DFT results

1. B2 LaZn, -3% (111) biaxial strain, out-of-plane dimension fixed: LDA (remark: without LO-TO splitting) highest zone-center phonon frequency 140 cm-1
2. LiC (space group Immm, orthorhombic), +2% (001) biaxial strain, out-of-plane dimension fixed: MACE-MPA-0 (machine-learned potential) (remark: without LO-TO splitting) highest zone-center phonon frequency 1764 cm-1; vs experiment: unstrained LiC (Immm): highest zone-centre phonon = 1872 cm⁻¹ (powder, Raman at room temperature)
3. rock-salt SnP (space group Fm-3m), +1.5% uniaxial strain along [001]: PET-MAD-S 1.6 (machine-learned potential) (remark: without LO-TO splitting) highest zone-center phonon frequency 94 cm-1
4. Zn2Cd2Se3Te (space group P3m1): SevenNet-0 (machine-learned potential) (remark: without LO-TO splitting) highest zone-center phonon frequency 199 cm-1